Simulation summary

With r2SCAN, we obtain for yttrium copper silicide (YCuSi) [P6₃/mmc] a length of lattice vector a of 4.096 angstrom, a c of 7.686 angstrom, a ρ of 5.369 g/cm³, a mean NN distance of 2.592 angstrom and a shortest interatomic contact of 2.365 angstrom. In experiments on it, a = 4.147, c = 7.448 Å (diffraction).
Calculations on a (112̄0)-oriented surface of cesium neodymium sulfide (CsNdS₂) [R3̄m] (6.3 Å film) with MACE-MPA-0 (machine-learned potential) yield a surface energy γ of 0.6 J/m².
Calculations on a (10-10) film of Sc-Ir-Ga-Al compound Sc₃IrGa₂Al₃ (about 12 Å thick (on the ordered crystal's own axes), with In for the outermost Ga) with r2SCAN yield a N(E) within ~0.2 eV of EF of 0.675 states/eV per atom.
With r2SCAN, we obtain for a neutral P-on-As antisite in Sr3Ca3As4P2 [P-62m] (36-atom cell, from the pure elements) an E_form of 0.1 eV.
Calculations on a neutral selenium vacancy (site 2 of 3) in a sheet of HfSeTe (27-atom cell) with HSE06 (remark: doubtful) yield an E_vac − E_VBM of 4.5 eV.
Calculations on the Mg-Rh-Pt-Au compound Mg₄Rh₂PtAu [R3̄m] with MACE-MPA-0 (machine-learned potential) yield an elastic modulus C44 of 36.83 GPa, a polycrystalline Poisson's ratio ν (Hill average) of 0.328, an aggregate compressional wave velocity VP of 4.257 km s⁻¹, a speed of sound (shear waves, polycrystal) of 2.155 km s⁻¹ and an elastic Debye temperature θD of 286.4 K.
With HSE06, we obtain for a (101̄1)-oriented surface of magnesium hafnium oxide (MgHfO₃) [R3̄] (8.7 Å film) a CBM depth below vacuum of 2.3 eV.
With r2SCAN, we obtain for Ta3VO10 [P1] a volume of 12 Å³ per atom.